Crystal  Symmetry  System  Functional  Remark  Result  experimental value
SnFe3  No. 225  ferromagnetic  DFT (r2SCAN)  -  volume per atom 13.7 Å³/atom  SnFe3 (P63/mmc): volume = 13.98 Å³/atom (diffraction)
ordered Sn0.3Si0.7  No. 160  -1.6% equibiaxial strain in (0001)  DFT-PBEsol  without LO-TO splitting  ω_max(Γ) 473 cm^-1  -
In2GaSbN4  Cm  -  DFT-PBE  -  volume per atom 15.5 Å³/atom  -
ordered SrZr0.5Ti0.5O3  No. 225  -  WC  -  calculated bandgap energy 2.45 eV  -
cubic perovskite cesium cadmium fluoride  -  under uniaxial strain of +1.2% in the [001] direction  PBE+D3  -  total energy per atom referenced to zero strain 0.564 meV per atom; σ_uniaxial (tensile > 0) 0.885 GPa  -
TaSi  Cmmm  -  DFT (LDA)  -  volume per atom 15.1 Å³/atom  -
SnAgLi2  No. 225  -  DFT-PBEsol  -  lowest optical-branch frequency at the BZ center (negative for an imaginary mode) 82.45 cm^-1  -
Mo2Ti5C3N4  No. 8  -3% equibiaxial strain in (001)  DFT-PBEsol  -  unit-cell edge length a 12.71 angstrom; b-axis lattice constant 2.913 angstrom; cell parameter along the c axis 7.529 angstrom; ρ 6.685 g/cm^3; mean NN distance 2.060 angstrom; min. Ti–1NN distance 2.043 angstrom  -
Y6V4Rh13  Im-3m  -  DFT-PBE  -  unit-cell edge length a 9.370 angstrom  -
IrNb2ZrSi4  No. 6  -  DFT-PBEsol  -  formation enthalpy -0.61 eV per atom  -
ordered Mg0.4Hg0.6Se  No. 44  -  RPBE  -  bulk modulus B0 46 GPa  -
Ga2AlN3  R3  -  DFT-PBE  -  unit-cell edge length a 5.520 angstrom; cell parameter along the c axis 15.53 angstrom; ρ 5.067 g/cm^3; mean NN distance 1.930 angstrom  -